Boltzmann equation in r²SCAN+D4 predicts that Ge2SiSb3 (space group C2/m) has a coherence fraction κ_C/(κ_P + κ_C) at 300 K from r2SCAN BTE calculations of 0.00 %, a mean κ_lat at T = 300 K obtained by solving the phonon Boltzmann equation with r2SCAN force constants of 9.10 W m⁻¹ K⁻¹, a mean relative phonon linewidth at 300 K (dispersion-corrected r2SCAN) of 0.6 %, a lattice thermal conductivity along the least conductive direction at 300 K (BTE, r2SCAN) of 2.01 W m⁻¹ K⁻¹ and a κ_lat anisotropy (most conductive over least conductive direction) at T = 300 K in r2SCAN with a dispersion correction of 8.7.

DFT-r2SCAN gives the (101) surface of Sr2Ir2In (space group C2/c) an E_surf of 0.94 J/m2.

DFT-r2SCAN gives a (101)-oriented surface of ZnCd₂O₃ (space group Imm2) an E_surf of 1.17 J/m2.

r²SCAN's bands fitted to HSE06's (with spin-orbit coupling) gives AgPS (space group Pnma) a SOC-included HSE06 gap of the input bands of 0.88 eV.

DFT-r2SCAN predicts that the (101) surface of Ni3O(OH)4 (space group Pnma) has an E_surf of 0.24 J/m2.

an optimally tuned hybrid (PBE-based, with a spin-orbit correction) gives Cu2AlBSe4 (space group I-4) a computed E_g^dir − E_g (optimally tuned hybrid) of 0.00 eV.

r²SCAN, harmonic gives Al₃PdTh (space group I4mm) (element: Al) a min. optical phonon freq. at Γ (DFT-r2SCAN, neg. if imag.) of 90 cm^-1, a r2SCAN wavenumber of the highest optical mode at Γ excluding the non-analytical term of 356 cm^-1, a DFT (r2SCAN) frequency of the lowest-lying period-doubling lattice mode (imaginary taken as negative) of 72 cm^-1, a r2SCAN most negative phonon frequency (0 if no imaginary modes) of 0 cm^-1, a highest r2SCAN phonon frequency of 356 cm^-1 and a mean vibrational frequency from the r²SCAN functional of 204 cm^-1.

DFT-r2SCAN predicts that Cu2BeGeTe4 (space group I-4) has a net magnetization of 0.00 Bohr magnetons per atom.

r²SCAN+rVV10 gives a (0001)-oriented surface of magnetoplumbite-type Ga₁₂SrO₁₉ (remark: may be polar) an E_surf of 1.61 J/m2.

optB86b-vdW gives ZrNI (space group R-3m) a net magnetization of 0.00 Bohr magnetons per atom.

DFT-r2SCAN gives TaFeCa₂O₆ (space group P2₁/m) a net magnetization of 0.00 Bohr magnetons per atom.

Boltzmann equation in r²SCAN+U gives MoLaO₃ (space group Pnma) (temperature: 300) (remark: without scattering by spins) a mean phonon thermal conductivity κ_ph at 300 K calculated using r2SCAN with a Hubbard U correction of 5.23 W m⁻¹ K⁻¹, a κ_lat along the lowest-conductivity axis (T = 300 K, BTE, r²SCAN+U) of 5.01 W m⁻¹ K⁻¹ and a ratio of κ_ph along the most conductive direction to that along the least conductive (300 K, Boltzmann equation, r²SCAN+U) of 1.07.

strained cells' levels (r²SCAN, without spin-orbit coupling) predicts that Mo₂Zn₃O₉ (space group P2₁/m) has an electron DP constant of 0.7 eV.

r²SCAN+rVV10 predicts that Gd₄O₄Se₃ (space group Amm2) has a net magnetization of 0.00 Bohr magnetons per atom.

Boltzmann equation in r²SCAN predicts that BiLuO₃ (space group R3c) has a coherence fraction κ_C/(κ_P + κ_C) at 300 K from r2SCAN BTE calculations of 10.50 %, a r2SCAN Boltzmann-transport lattice thermal conductivity anisotropy (highest/lowest direction) at 300 K of 1.02, a smallest principal value of the lattice thermal conductivity tensor at 300 K calculated with the r²SCAN functional of 3.51 W m⁻¹ K⁻¹, an average phonon linewidth-to-frequency ratio at 300 K from the Boltzmann transport equation with r2SCAN of 4.12 % and a mean κ_lat at T = 300 K obtained by solving the phonon Boltzmann equation with r2SCAN force constants of 3.53 W m⁻¹ K⁻¹.

DFT-PBEsol predicts that Al₄V₂Sc (space group I4/mmm) has a density ρ of 3.86 g/cm³, an E_compound − E_competing phases of -7 meV atom⁻¹ and a Fermi-level density of states of 0.50 per eV per atom.

DFT-r2SCAN predicts that Cd₂CaSb₂ (space group P3̄m1) has a lattice thermal conductivity along the a axis at 300 K from the Boltzmann transport equation with r2SCAN of 2.13 W m⁻¹ K⁻¹, a lattice thermal cond. κ_latt ∥ b (T = 300 K, r2SCAN, Boltzmann eq.) of 2.13 W m⁻¹ K⁻¹, a c-axis phonon thermal conductivity κ_ph at T = 300 K (Boltzmann transport equation, r²SCAN meta-GGA) of 1.56 W m⁻¹ K⁻¹, a κ-weighted median phonon MFP (r2SCAN, BTE, 300 K) of 35.7 nm, a mean κ_lat at 300 K with no phonon–isotope scattering (r2SCAN phonon BTE) of 1.94 W m⁻¹ K⁻¹ and a proportion of heat-carrying phonon scattering due to four-phonon interactions in an r2SCAN BTE calculation at 300 K of 14.3 %. Experimentally, Cd2CaSb2 (P-3m1) has a thermal conductivity of 1.06 W/(m K) (295 K, less the electrons' part, measured total less a negligible Wiedemann-Franz part).

DFT-HSE06 gives Cd₂GeSiP₄ (space group I4̄) a computed minimum direct energy gap of 2.09 eV, a density ρ of 4.27 g/cm³ and an E_compound − E_competing phases of 0 meV atom⁻¹.

DFT-PBEsol gives Ga₄NiEr (space group Cmcm) a density ρ of 8.59 g/cm³, an E_compound − E_competing phases of -4 meV atom⁻¹ and a Fermi-level density of states of 0.31 per eV per atom.

DFT-HSE06 gives InMg₂AsN₄ (space group Pmn2₁) a κ_ph at 300 K along the most thermally conductive direction, from the BTE at the HSE06 level of 43.44 W m⁻¹ K⁻¹.

r²SCAN+U gives VTmO₄ (space group I4₁/amd) a formation energy from the elements of -3.26 eV per atom.

DFT-r2SCAN gives SnCd₆O₈ (space group Fm3̄m) a density ρ of 7.44 g/cm³, an E_compound − E_competing phases of 15 meV atom⁻¹ and an E_coh of 3.52 eV per atom.

DFT-r2SCAN gives Mn₂As (space group P4/nmm) (remark: the magnetic order is undecided) a net magnetization of 0.00 Bohr magnetons per atom.

r²SCAN+U gives Ga₂Mn₃O₈ (space group C2/m) an atomic volume of 10.6 Å3/atom.

r²SCAN+rVV10 predicts that TaInMg₂O₆ (space group R3) has a density ρ of 6.58 g/cm³, an E_compound − E_competing phases of 19 meV atom⁻¹ and an E_coh of 5.99 eV per atom.

G₀W₀@r²SCAN, with spin-orbit coupling where it matters, averaged at 300 K, over all directions gives AlAgSeS (space group I2₁2₁2₁) (start: r²SCAN, carriers: holes) a G₀W₀ mean hole effective mass m_h* of 1.30 m_0.

r²SCAN+rVV10 predicts that ordered SrSe₀.₇₅S₀.₂₅ (space group Pm3̄m) has an atomic volume of 29.6 Å3/atom.

r²SCAN+rVV10 predicts that InBiS₃ (space group P2₁/m) has a bulk modulus B of 41 GPa.

r²SCAN+rVV10 predicts that double perovskite SmBa₂SbO₆ has a shear modulus of elasticity of 80 GPa and a Young's modulus of 203 GPa.

DFT-HSE06 gives GaSbO₃ (space group Pcca) a net magnetization of 0.00 Bohr magnetons per atom.

r²SCAN+rVV10 predicts that ZnCd₂CaSe₄ (space group I4̄2m) has a bulk modulus B of 50 GPa.

r²SCAN+rVV10 predicts that SnLiAs (space group P6₃mc) has a formation energy from the elements of -0.38 eV per atom.